formula; symmetry; system; method; remark; result; lab value
monoclinic BiLaRbKSe4; P2/m, No. 10; -; GW (G₀W₀@HSE06); -; calculated energy band gap 2.8 eV; -
orthorhombic Ta2LiRbO6; Pmm2, No. 25; -; HSE06; doubtful; harmonic mean of the directional hole effective masses 1.641 m0; -
Hg2SeTe; R3m; +1.5% biaxial strain in the (11-20) plane; PET-OMat-S (machine-learned potential); without LO-TO splitting; maximum zone-center phonon frequency (no LO-TO splitting) 151 1/cm; -
cubic sodium tetrathioarsenate; I-43m, No. 217; -; PBEsol+D3(BJ); -; calculated direct gap E_g,dir 1.216 eV; -
monoclinic BiVO5; C2/c, No. 15; biaxially strained by -0.75% in the (001) plane; LDA; -; "strain energy 0.388 meV per atom; mean in-plane stress (negative in compression) -0.527 GPa"; -
rhombohedral Sb2S2Se; R-3m, No. 166; -; rev-vdW-DF2; without LO-TO splitting; maximum zone-center phonon frequency (no LO-TO splitting) 270 1/cm; -
hexagonal GaTa2ZrC2; P6_3mc, No. 186; -; r2SCAN-L; -; calculated energy band gap 0.0 eV; -
tetragonal rubidium aluminate; I-42d, No. 122; -; r²SCAN; -; cell volume per atom 15 Å^3/atom; RbAlO2 (Fd-3m): volume 15.47 Å³/atom (diffraction)
cubic GaCuRhMg; F-43m, No. 216; fixed MgRhPdGa cell; HSE12s; -; calculated energy band gap 0.0 eV; -
hexagonal Sn2InFe3; P6/mmm, No. 191; -; HSE06; not the ground state; "density of states within about 0.2 eV of the Fermi energy 0.362 states/eV per atom; spin polarisation in the vicinity of the Fermi level -11.28 %; largest atomic spin magnetic moment 2.970 Bohr magnetons"; -
RuAsS; P21/c; on the lattice of RuAsSe; HSE06; -; calculated direct gap E_g,dir 1.856 eV; -
tetragonal InBN2; P-4m2, No. 115; -; LDA; -; electron effective mass 0.17 m0; -
Rb3BiF6; R3; -; SevenNet-l3i5 (machine-learned potential); -; "second-order elastic constant C44 11.12 GPa; ν (Hill average) 0.318; longitudinal acoustic velocity (polycrystalline average) 3.033 km/s; polycrystalline shear wave velocity 1.568 km/s; Debye characteristic temperature from elastic data 183.7 K"; -
trigonal Ga3CuSc2; P3m1, No. 156; -; PBEsol; -; "density of states within about 0.2 eV of the Fermi energy 0.254 states/eV per atom; VRH shear modulus G 68.29 GPa; VRH Young's modulus 165.5 GPa; second-order elastic constant C11 196.0 GPa; second-order elastic constant C12 73.34 GPa; second-order elastic constant C13 47.38 GPa"; -
La2Y2GePTe2; P2/m; -; HSE06; -; "longitudinal acoustic velocity (polycrystalline average) 4.540 km/s; polycrystalline shear wave velocity 2.644 km/s; Debye characteristic temperature from elastic data 283.8 K"; -
monoclinic ThCdAg2Te4; P2/m, No. 10; -; r²SCAN; -; minimum optical phonon frequency ω_min at the Γ point (imaginary modes negative) -35.04 1/cm; -
SrCa2TeSe2; Cm; -; HSE06; -; calculated energy band gap 2.6 eV; -
orthorhombic AgMnCaGe2; F222, No. 22; -; PBEsol; -; magnetic moment per atom 0.7 μ_B/atom; -
trigonal GaInAsBi; P3m1, No. 156; -; LAK; -; calculated energy band gap 0.0 eV; -
rhombohedral YScS3; R3c, No. 161; -; PET-OMat-S (machine-learned potential); -; incompressibility 73 GPa; -
monoclinic AgHf; P2_1/m, No. 11; fixed HfPd cell; HSE12s; -; calculated energy band gap 0.0 eV; -
RaAuSeF; P4/nmm; -1.5% biaxial strain in the (110) plane; LDA; doubtful: the gap is so narrow that the bands may be crossed or inverted; calculated direct gap E_g,dir 0.029 eV; -
tetragonal ZnHg2CdTe4; P-4m2, No. 115; -; GAM; -; "VRH shear modulus G 13.05 GPa; VRH Young's modulus 33.96 GPa; second-order elastic constant C11 48.70 GPa; second-order elastic constant C12 13.61 GPa; second-order elastic constant C13 23.01 GPa; second-order elastic constant C33 40.02 GPa"; -
cubic RhPdNb6; Pm-3, No. 200; -; r²SCAN; -; cell volume per atom 17 Å^3/atom; -
ScMo2Al4; I4/mmm; -; PBEsol; without LO-TO splitting; maximum zone-center phonon frequency (no LO-TO splitting) 427 1/cm; -
tetragonal Rb2SCl4IBr; I4, No. 79; fixed K2SCl4IBr cell; HSE06; -; calculated direct gap E_g,dir 2.474 eV; -
trigonal Al3Rh2; P-3m1, No. 164; -; MACE-MPA-0 (machine-learned potential); -; minimum optical phonon frequency ω_min at the Γ point (imaginary modes negative) 160.8 1/cm; -
CsYS2O8; P-3m1; -; LDA; -; cell volume per atom 17 Å^3/atom; -
SiGe; P-3m1; -0.75% biaxial strain in the (0001) plane; r²SCAN; -; calculated energy band gap 0.3 eV; Si0.5Ge0.5 (alloy, amorphous): optical gap 1.45 eV (film, hydrogenated a-Si,Ge:H, about 50 at.% Ge, glow discharge, Tauc plot)
AgCNS; Pnnm; +0.75% biaxial strain in the (001) plane; MACE-MPA-0 (machine-learned potential); -; cell volume per atom 22 Å^3/atom; unstrained AgCNS (Pnnm): volume 20.16 Å³/atom (diffraction)
tetragonal PdNiCo2Zr8; P422, No. 89; -; EAM (force field); -; "polycrystalline shear wave velocity 1.976 km/s; Debye characteristic temperature from elastic data 249.9 K"; -
InGaSSe2; Cc; -0.5% biaxial strain in the (010) plane; PBEsol; doubtful; total (electronic + ionic) dielectric constant 12; -